First-principles data

* 6H-GeC (space group P63mc), started as P63mc (form 1): GFN1-xTB (tight binding) arithmetic mean of the Voigt and Reuss shear moduli 108.8 GPa, Hill-averaged Young's modulus 266.0 GPa, energy difference ΔE with respect to the P3m1 phase -0.74 meV per atom, Poisson's ratio (Hill) 0.222, empirical-model Hv 16.43 GPa
* CoMo3 (space group Immm, #71): SevenNet-l3i5 (machine-learned potential) (remark: not the ground state) enthalpy of formation 0.12 eV atom⁻¹
* WReS4 (space group P21/m): LDA density of states within about 0.4 eV of the Fermi energy 0.327 states/eV per atom
* silicon carbide (space group P-6m2, #187): r2SCAN+rVV10 length of lattice vector a 3.079 angstrom, length of lattice vector c 6.828 angstrom, ρ 2.376 g/cm³, nearest-neighbor distance averaged over all atoms 1.778 angstrom, smallest first-neighbour distance of carbon 1.778 angstrom, longest C–neighbour distance in the first coordination sphere 1.778 angstrom [measured: SiC (4H, P63mc): density = 3.2 g/cm³]
* AlGaN2 (space group Cm, #8), (100)-plane biaxial strain: -2%: PBEsol strain energy 10.54 meV per atom, ⟨σ∥⟩ (tension positive) -7.752 GPa
* LiCrSi2O6 (space group C2/c), spins ferromagnetic: r2SCAN+rVV10 cell volume per atom 10.1 Å³/atom [measured: LiCrSi2O6 (C2/c): volume = 10.15 Å³/atom (335 K, diffraction)]
* HgZn5Se3Te3 (space group P3m1): Stillinger-Weber (force field) cell volume per atom 26.2 Å³/atom
* MnNbSe4 (space group P-6m2, #187): LDA (remark: doubtful: it includes the strain energy of another functional's geometry) enthalpy of formation -0.57 eV atom⁻¹
* Ag4CdGaLa2 (space group R-3m, #166): LDA enthalpy of formation -0.27 eV atom⁻¹
* BiLi2O6Sb (space group R3, #146): LDA electron band mass 0.44 m0
* HfO4Sn (space group Cmmm, #65): PBE static relative permittivity 17.9
* K2MoS6Zr (space group P4/mmm, #123), 6 GPa: PBE length of lattice vector a 4.806 angstrom, length of lattice vector c 9.554 angstrom, ρ 3.445 g/cm³, nearest-neighbor distance averaged over all atoms 2.565 angstrom, average distance from the S site to its first coordination shell 2.381 angstrom
* AlAsInSb (space group Pmm2, #25), (001)-plane biaxial strain: -1%: PET-MAD-S 1.6 (machine-learned potential) (remark: without LO-TO splitting) highest optical phonon frequency at Γ 332 1/cm
* Al4As3Sb (space group Amm2, #38): GFN1-xTB (tight binding) cell volume per atom 22.6 Å³/atom
* Co3Pd (space group R-3m, #166): PW91 magnetic moment 1.35 Bohr magnetons per atom
* BaO9Pb2Sn3 (space group P4/mmm, #123), under uniaxial strain of +3% in the [110] direction: SevenNet-l3i5 (machine-learned potential) cell volume per atom 14.5 Å³/atom
* CrS4Ta, two-dimensional crystal: WC (remark: not the ground state) computed band gap 0.00 eV
* wurtzite cadmium sulfide (space group P63mc, #186): TPSS cell volume per atom 26.2 Å³/atom [measured: volume = 25.12 Å³/atom (diffraction)]
* Fe2Ni4PdPt (space group Pmmm, #47), (001)-plane biaxial strain: -2%: EAM (force field) strain energy 4.665 meV per atom, ⟨σ∥⟩ (tension positive) -3.320 GPa
* gallium(II) sulfide, two-dimensional crystal: PBE valence band maximum below the vacuum level 6.22 eV
* TaNb2CuAl7 (space group Cm): PET-OMAD-S (machine-learned potential) cell volume per atom 15.6 Å³/atom
* N8NbZr7 (space group C2/m, #12): rSCAN cell volume per atom 11.9 Å³/atom
* B2CdHfO6 (space group R-3, #148), (0001)-plane biaxial strain: +2.4%: PBEsol out-of-plane strain ε⊥ for the (0001) orientation -2.905 %
* wurtzite AlAs (space group P63mc), +3% biaxial strain in the (0001) plane, other dimensions held: PBE (remark: without LO-TO splitting) highest optical phonon frequency at Γ 331 1/cm [measured: unstrained AlAs (zinc blende, F-43m): highest zone-centre phonon = 363 cm⁻¹ (Raman)]